Compound, Symmetry, System, Theory, Calculated band gap [eV], experiment
ZrMo₂O₈, "Pmn2₁, no. 31", +1% axial strain in the [010] direction, HSE06, 4.65, -
YVO₄, "P2/c, no. 13", -, HSE06, 3.84, "YVO4 (zircon, I41/amd): band gap = 3.8 eV (single crystal, optical absorption and reflectance)"
Rb₂AuH, "R-3m, no. 166", with the lattice vectors of Cs₂AuH, WC+SOC, 2.12, -
AlB₂, "P6/mmm, no. 191", +1% axial strain in the [0001] direction, r²SCAN, 0.00, -
NbF₄, "P2₁/c, no. 14", with the lattice vectors of VF₄, r²SCAN+rVV10, 0.00, -
Sr2PbSnO6, P21/c, at 8 GPa, PBEsol, 1.59, -
AgInS₂, "C2/m, no. 12", -, PBE0, 2.61, "AgInS2 (phase not stated): band gap = 1.9 eV (300 K, thermal gap)"
TiCoSi, "P4/nmm, no. 129", at 5 GPa, HSE06, 0.00, -
AgAlSnSe₄, "I-4, no. 82", -, HSE06, 2.10, AgAlSnSe4 (tetragonal): band gap = 1.85 eV
Mg₅CdS₂Se₂Te₂, "P1, no. 1", with the lattice vectors of Mg₅ZnS₂Se₂Te₂, HSE06, 2.70, -
Hf₂RhPt₃, "P4mm, no. 99", -, r²SCAN+rVV10, 0.00, -
Ti3Pt3Ge2Pb, I-4m2, -, HSE06, 1.29, -
AgCu3Al2, P3m1, -, HSE06, 0.00, -
Sc₄TiO₄, "I4/m, no. 87", with the lattice vectors of Sc₄TiN₄, OFR2, 0.00, -
ordered Sn₀.₅Si₀.₅O₂, "P222₁, no. 17", -, DD-PBE0, 7.15, -
Cs4TlI4Cl, I4, -0.8% uniaxial strain along [100], vdW-DF3-opt2, 3.59, -
cubic perovskite CsCaCl₃, -, -, HSE06, 6.70, -
L12 Al₃Y, "Pm-3m, no. 221", -, HSE06, 0.00, -
Ge3Si2, R-3m, -, HSE06, 0.92, "Si0.4Ge0.6 (alloy, amorphous): optical gap = 1.41 eV (film, hydrogenated alloy)"
HfIrCu, "Cmcm, no. 63", +0.8% equibiaxial strain in (010), r²SCAN, 0.00, -
In7AlP8, F-43m, on the lattice of In7AlAs8, M06-HF, 5.26, -
Fe₃MoAl₂, "P3m1, no. 156", -, LAK, 0.00, -
Na₄AuIBrCl, "P2/m, no. 10", +1.6% axial strain in the [001] direction, HSE06, 2.83, -
MoF₃, "C2/m, no. 12", -, r²SCAN+rVV10, 0.82, -